1. 1T-NbTe₂, uniaxially strained by -0.8% along [112̄0]: HISS theoretical band gap 0.00 eV; vs lab value: unstrained NbTe2 (phase not stated): band gap = 0 eV (metallic, no gap)
2. Sc₆As₄TeS [C2/m, No. 12], uniaxially strained by -2% along [001]: HSEsol theoretical band gap 0.00 eV
3. Mg₆S₅Te [R3, No. 146]: r2SCAN meta-GGA theoretical band gap 3.37 eV
4. C2H6Cl5SeTa [Cmc21], at 1 GPa: GLLB-SC theoretical band gap 3.59 eV
5. Ag₄TeS₅ [I4/m, No. 87], at a pressure of 5 GPa: r2SCAN meta-GGA theoretical band gap 0.00 eV
6. Mo₄SeTe₇ [P3m1, No. 156]: PBE0@PBE theoretical band gap 1.48 eV
7. Mg₅Se₄Te [I4/m, No. 87]: HSE06 hybrid DFT theoretical band gap 2.25 eV
8. Al₅PtPd₂ [I4/mmm, No. 139]: HISS theoretical band gap 0.00 eV
9. CrFePt₆ [P4/mmm, No. 123], under biaxial strain of +1.6% in the (110) plane: r2SCAN meta-GGA theoretical band gap 0.00 eV
10. La2Sn2O7 [Fd-3m], +3% uniaxial strain along [110], other dimensions held: HSEsol theoretical band gap 4.03 eV; vs lab value: unstrained La2Sn2O7 (pyrochlore, Fd-3m): band gap = 4.3 eV
11. C11b NbSi2 [I4/mmm], +4.5% shear strain between [100] and [001]: r²SCAN+SOC theoretical band gap 0.00 eV; vs lab value: unstrained NbSi2 (P6222): band gap = 0 eV (a metal, no gap)
12. LiBGeO₄ [I4̄, No. 82]: GW (G0W0@PBE) theoretical band gap 7.52 eV
13. C₁₀H₂₂Cl₄Se₂Sn [C2/c, No. 15], at a pressure of 1 GPa: r²SCANh theoretical band gap 3.96 eV
14. RbSO₄F [P1̄, No. 2]: HSE06 hybrid DFT theoretical band gap 4.89 eV
15. Ti6ZnGa [Pm-3], +4.5% biaxial strain in the (001) plane: LDA (VWN) theoretical band gap 0.00 eV
16. CdLa₂MnO₆ [R3̄, No. 148]: HSE06 hybrid DFT theoretical band gap 3.53 eV
17. SrPbF6 [R-3]: GLLB-SC theoretical band gap 5.82 eV
18. MoWCo4Ni2 [Cmmm], +1.2% biaxial strain in the (010) plane: HSE12+SOC theoretical band gap 0.00 eV
19. C14H24N2NiO15P4 [C2/c], at 0.5 GPa: DFT-LDA theoretical band gap 1.44 eV
20. C6H6O4 [P21]: HSE06+D3 theoretical band gap 4.85 eV
21. Cs₂U₂O₇ [C2/m, No. 12], under biaxial strain of +2.25% in the (001) plane: HSE06 hybrid DFT theoretical band gap 3.54 eV
22. C₅H₄N₂O₃Te₂ [P1̄, No. 2]: r²SCAN0 theoretical band gap 3.70 eV
23. K₂ScInO₄ [P6̄m2, No. 187]: r2SCAN meta-GGA theoretical band gap 3.08 eV
24. YTi₂Al₄ [I4/mmm, No. 139]: HSE06 hybrid DFT theoretical band gap 0.00 eV
25. Mg₂MnSe₃ [Imm2, No. 44]: DFT-LDA theoretical band gap 0.85 eV
26. Al₅Cd [Pmma, No. 51], lattice fixed to that of Al₅Zn: HSE06 hybrid DFT theoretical band gap 0.00 eV
27. Li4H16Sb3PC4O12 [P1]: PBEsol+D3(BJ) theoretical band gap 3.38 eV
28. As4S5 [P21/m]: HSE12s theoretical band gap 2.75 eV
29. CaB₂O₄ [Cccm, No. 66]: DD-r²SCANH theoretical band gap 9.25 eV
30. MoVTe₄ [P3̄m1, No. 164], biaxially strained by +2% in the (0001) plane, cell otherwise fixed: PBEsol+DMFT theoretical band gap 0.00 eV
31. V₄AuAlB₂ [P6̄m2, No. 187]: TPSS theoretical band gap 0.00 eV
32. Ti₂ZrSeTe₅ [P3m1, No. 156], lattice fixed to that of Hf₂ZrSeTe₅: r²SCAN+rVV10 theoretical band gap 0.00 eV